First-principles data

crystal  space group  case  method  result  measured
Nb3VNi8  Immm, orthorhombic  -  PET-OMat-S (machine-learned potential)  Debye temperature ΘD from the average sound velocity 356.7 K  -
PdGeSe4  P2/m, monoclinic  -  r2SCAN+rVV10  minimum optical phonon frequency ω_min at the Γ point (imaginary modes negative) 91.37 cm-1  -
beta-tungsten monoboride  -  -  optB88-vdW  mean atomic volume 10.5 A^3/atom  WB (I41/amd): volume = 10.27 Å³/atom (diffraction)
BeZn4SeTe4  Imm2  +1.5% biaxial strain in the (100) plane  r²SCAN  static dielectric constant ε0 10.3  -